{"formula": "Mg4Rh2AgAuSb4", "sg": "I-4, tetragonal", "xc": "r2SCAN+rVV10", "cell volume per atom [Å^3/atom]": 21}
{"formula": "Ni13Ir8Al2B6", "sg": "Fm-3m, cubic", "xc": "r²SCAN", "cell volume per atom [Å^3/atom]": 11}
{"formula": "Al23Ge6RuO48", "sg": "Pm, monoclinic", "xc": "r²SCAN", "cell volume per atom [Å^3/atom]": 10}
{"formula": "Nb3Ni2Si", "sg": "Cmcm", "xc": "r²SCAN", "cell volume per atom [Å^3/atom]": 15}
{"formula": "LuAlS3", "sg": "P-3m1, trigonal", "xc": "r2SCAN+rVV10", "cell volume per atom [Å^3/atom]": 23}
{"formula": "BeMoO4", "sg": "I-4", "xc": "r2SCANh", "cell volume per atom [Å^3/atom]": 19}
{"formula": "Ag2ZnSiO4", "sg": "Pc, monoclinic", "xc": "r²SCAN", "cell volume per atom [Å^3/atom]": 13, "expt.": "volume = 12.98 Å³/atom (diffraction)"}
{"formula": "Pd3Pt5Au4", "sg": "P4/mmm, tetragonal", "xc": "r²SCAN", "cell volume per atom [Å^3/atom]": 16}
{"formula": "Nb5H4S2", "sg": "I4/mmm, tetragonal", "xc": "GGA-PBEsol", "cell volume per atom [Å^3/atom]": 11}
{"formula": "ZnGeMoO6", "sg": "Pbcn, orthorhombic", "xc": "HSE", "cell volume per atom [Å^3/atom]": 10}
{"formula": "Cu2Al2Si5Se8S2", "sg": "C2", "xc": "r2SCAN+rVV10", "cell volume per atom [Å^3/atom]": 24}
{"formula": "ZnInAl2AsSe4", "sg": "P1, triclinic", "xc": "r2SCAN+rVV10", "cell volume per atom [Å^3/atom]": 25}
{"formula": "Ti2VSi2", "sg": "P4/mbm, tetragonal", "xc": "GGA-PBEsol", "cell volume per atom [Å^3/atom]": 14}
{"formula": "Ba3Zr2S7", "sg": "C2", "xc": "r2SCAN+rVV10", "cell volume per atom [Å^3/atom]": 27, "expt.": "Ba3Zr2S7 (I4/mmm): volume = 26.55 Å³/atom (295 K, diffraction)"}
{"formula": "Li7AlNb2O10", "sg": "P2/c", "xc": "r²SCAN", "cell volume per atom [Å^3/atom]": 9}
{"formula": "orthorhombic Ba2YCu3O7", "xc": "r²SCAN", "cell volume per atom [Å^3/atom]": 13, "expt.": "volume = 13.30 Å³/atom (diffraction)"}
{"formula": "Sr2SnSe4", "sg": "Ama2, orthorhombic", "xc": "r2SCAN+rVV10", "cell volume per atom [Å^3/atom]": 30}
{"formula": "MnAl2", "sg": "I4/mmm, tetragonal", "xc": "r²SCAN", "cell volume per atom [Å^3/atom]": 14}
{"formula": "BiPtTe", "sg": "P-3m1, trigonal", "xc": "r²SCAN", "cell volume per atom [Å^3/atom]": 27}
{"formula": "PbBi2Ta2O9", "sg": "Cmc21", "xc": "r²SCAN", "cell volume per atom [Å^3/atom]": 14}
{"formula": "TlBi2B5O12", "sg": "Pnma, orthorhombic", "xc": "HSE06+D3", "cell volume per atom [Å^3/atom]": 12}
{"formula": "Co5O8", "sg": "P-3m1, trigonal", "xc": "r2SCAN+U+rVV10", "cell volume per atom [Å^3/atom]": 10}
{"formula": "TiHg", "sg": "P4/nmm, tetragonal", "case": "non-spin-polarized", "xc": "r²SCAN", "cell volume per atom [Å^3/atom]": 19, "expt.": "TiHg (P4/mmm): volume = 18.29 Å³/atom (diffraction)"}
{"formula": "Cs8As2Se9", "sg": "P-1, triclinic", "xc": "HSE06+D3", "cell volume per atom [Å^3/atom]": 37}